Compound; Symmetry; Case; expt.; Functional; Average volume per atom [Å³ per atom]
Ga3Al4P2As5; Cm; -3% biaxial strain in the (010) plane; -; GFN1-xTB (tight binding); 21.5
face-centered cubic Ir; -; -; volume 14.15 Å³/atom (diffraction); PBE; 14.5
open-framework Si (Si24); -; under uniaxial strain of -3.6% in the [010] direction; unstrained Si (Fd-3m): volume 20.02 Å³/atom (298 K, diffraction); PBE; 21.5
NaYF₄; R3̄m, rhombohedral; under uniaxial strain of +0.5% in the [0001] direction; -; PBE; 14.4
Fe3Co3Mg2C2; P4mm; +0.5% uniaxial strain along [110]; -; PBEsol; 10.6
CoNiIn₂; P4/mmm, tetragonal; -; -; PBEsol; 14.8
AgTlTe; Pnma, orthorhombic; -; volume 27.44 Å³/atom (diffraction); PBEsol; 26.8
GaInAsSb; R3m, rhombohedral; -; -; PBE+D3(BJ); 29.2
Sc5Al3N8; P3m1; -; -; r²SCAN; 12.2
antifluorite Li2Se; Fm-3m; -; volume 18.05 Å³/atom (diffraction); PBE; 18.1
LaLuNi₂O₆; Imm2, orthorhombic; ferromagnetic (110) sheets with alternating magnetization; -; PBEsol; 10.6
In3Al3PAs5; P3m1; -; -; r²SCAN; 25.1